Computed values

As measured, Al2 Mg1 O4 (Fd-3m) has a volume of 9.87 Å³/atom (diffraction). Calculations on orthorhombic Al2 Mg1 O4 (Cmce, #64) with HSE06 yield an average volume per atom of 10.3 A^3/atom.
Calculations on orthorhombic C4 Si3 Ti1 (Amm2, #38) with HSE06 (remark: doubtful: it includes the strain energy of another functional's geometry) yield an enthalpy of formation of -0.19 eV atom⁻¹.
With HSE06, we obtain for Ni7Ag (Fm-3m) (on the lattice of Cu7Ag) a calculated band gap of 0.00 eV.
Calculations on tetragonal Cr4 Ta1 W4 (I4/mmm, #139) (pressurized to 3 GPa) with PBEsol yield a calculated band gap of 0.00 eV.
With r2SCAN, we obtain for orthorhombic ordered Rb2Al2.5In0.5 (Imm2, #44) ((001) in-plane biaxial strain of +1%) a lattice constant a of 6.475 Å, a lattice parameter b of 16.04 Å, a lattice parameter c of 6.520 Å, a density of 2.902 g/cm3, a mean distance to the closest neighbouring atom of 3.066 Å and a shortest In–neighbor distance in the first coordination shell of 2.720 Å.
Calculations on tetragonal Ru4 Ti1 W3 (I4/mmm, #139) (at the lattice parameters of Nb3Ru4Ti) with r2SCAN yield a bulk modulus K of 240 GPa.
Calculations on BaSrSi4 (P6/mmm) with PET-OMat-S (machine-learned potential) yield a wavenumber of the lowest-lying optical phonon at the Brillouin zone centre (negative if imaginary) of -84.43 1/cm.
Calculations on tetragonal Ba2 O6 Sb1 Tl1 (P4/mmm, #123) with PBEsol yield an average volume per atom of 15.1 A^3/atom.
Calculations on hexagonal Co5 Ni1 Ru4 (P-6m2, #187) with r2SCAN (remark: doubtful: it includes the strain energy of another functional's geometry) yield an enthalpy of formation of 0.13 eV atom⁻¹.
Calculations on tetragonal O6 Os1 Pb2 Zn1 (I4/m, #87) with PBEsol yield a near-Fermi-level density of states (DOS, window half-width ≈ 0.2 eV) of 0.470 states/eV per atom, a spin polarization ratio near the Fermi energy of 40.08 % and a maximum local spin moment of 0.635 μB.
With AM05, we obtain for tetragonal Co1 Rh1 V2 (P4/mmm, #123) (at the lattice parameters of V2RhPt) a near-Fermi-level density of states (DOS, window half-width ≈ 0.2 eV) of 1.315 states/eV per atom and an average v_F of 3.058 10⁵ m/s.
With PET-MAD-S 1.6 (machine-learned potential), we obtain for rhombohedral C2 Ga1 Nb4 (R-3m, #166) an average volume per atom of 14.4 A^3/atom.